crystal & symmetry & theory & result & lab value \\
\hline
CaSiN$_2$ & I$\bar{4}$2d & r2SCANh & theoretical band gap 5.29 eV & CaSiN2 (Pbca): optical gap = 4.5 eV (at an unstated temperature, by diffuse reflectance) \\
W$_2$O$_3$I$_4$ & C2/m & HSE06+D3 & largest atomic moment 0.29 μB; magnetisation 0.00 T & - \\
Ti$_2$K$_2$O$_5$ & C2/c & r2SCAN+U & volume 14.4 Å³ per atom & - \\
Mn2FeCo3Si3 & Amm2 & DFT (r2SCAN) & net moment 1.25 μB per atom & - \\